Simulation summary

Zn2TiO4 (P4322) by r2SCAN, at 300 K with vibrations => r2SCAN volume at 300 K including vibrational effects 10.90 Å3/atom; vs observed: volume = 10.81 Å³/atom (diffraction)